Calculated properties

[WC] tetragonal NiAl7 [I4/mmm] (remark: doubtful): average DOS within approximately ±0.2 eV of the Fermi level = 0.321 states/eV per atom
[rVV10] C12H20CoN2O12 [C2/m], at 0.5 GPa: largest on-site spin moment = 2.613 μB
[HSE06] orthorhombic Sr2Cu2O5 [Pbam], +1.2% uniaxial deformation along [100]: total energy per atom referenced to zero strain = 0.705 meV per atom, axial stress under uniaxial loading (tensile positive) = 1.506 GPa
[PBEsol] tetragonal CsRbRuCl4Br2 [I-4m2]: average DOS within approximately ±0.2 eV of the Fermi level = 0.681 states/eV per atom, spin polarisation near the Fermi level = -99.93 %, G_Hill = 6.53 GPa, polycrystalline Young's modulus (Hill) = 16.73 GPa, stiffness matrix element C11 = 23.37 GPa, stiffness matrix element C12 = 6.67 GPa
[r2SCAN] TaNbN [Cm], +1.5% biaxial strain in the (001) plane: average DOS within approximately ±0.2 eV of the Fermi level = 0.344 states/eV per atom, average in-plane stress (σ_xx + σ_yy)/2 (tensile > 0) = 7.034 GPa
[HSE06@PBE] tetragonal tungsten trioxide [P4/nmm]: computed lowest direct band-gap energy E_dir = 2.209 eV; vs experiment: WO3 (P21/c): smallest direct gap = 3.5 eV (direct optical gap, photoelectrochemical)
[LDA] orthorhombic RbTlLi2Cd2Te4 [C222]: computed energy band gap = 1.40 eV
[PET-OMat-S (machine-learned potential)] cubic NbNi3Te4 [P-43m]: cell volume per atom = 24.3 Å³/atom
[r2SCAN] monoclinic Al6As5Sb [Pm]: conduction-band effective mass = 0.28 m₀
[LDA] h-BN [P63/mmc], -3.6% uniaxial strain along [1-100]: cell volume per atom = 8.5 Å³/atom; vs experiment: unstrained BN (P63/mmc): volume = 9.04 Å³/atom (diffraction)
[LDA] rhombohedral Ti3N2 [R-3c], lattice parameters set to Zr3N2 values: average DOS within approximately ±0.2 eV of the Fermi level = 0.647 states/eV per atom
[PBEsol] orthorhombic Cd2GeSe4 [Fmm2] (remark: doubtful: it relaxed to a cell whose proportions differ from the given one's by over 8%): computed energy band gap = 1.29 eV
[PBEsol] L12 trinickel aluminide: lattice constant a = 3.519 Å, density ρ = 7.737 g cm⁻³, mean NN distance = 2.488 Å, shortest bond length from Ni to its first coordination sphere = 2.488 Å, longest center-to-vertex distance in the Ni coordination polyhedron = 2.488 Å; vs experiment: a = 3.589 Å (L1_2, 298 K), density = 7.5 g/cm³
[PET-OMat-S (machine-learned potential)] wurtzite LiBr [P63mc]: cell volume per atom = 25.6 Å³/atom; vs experiment: LiBr (Fm-3m): volume = 20.81 Å³/atom (diffraction)
[r2SCAN] tetragonal CrPt9Ag2 [P4/mmm], AFM, alternating (110) planes: cell volume per atom = 15.4 Å³/atom
[PET-OMat-S (machine-learned potential)] tetragonal Ti3Cu4 [I4/mmm], +2.4% biaxial strain parallel to (001): total energy per atom referenced to zero strain = 10.03 meV per atom, average in-plane stress (σ_xx + σ_yy)/2 (tensile > 0) = 4.721 GPa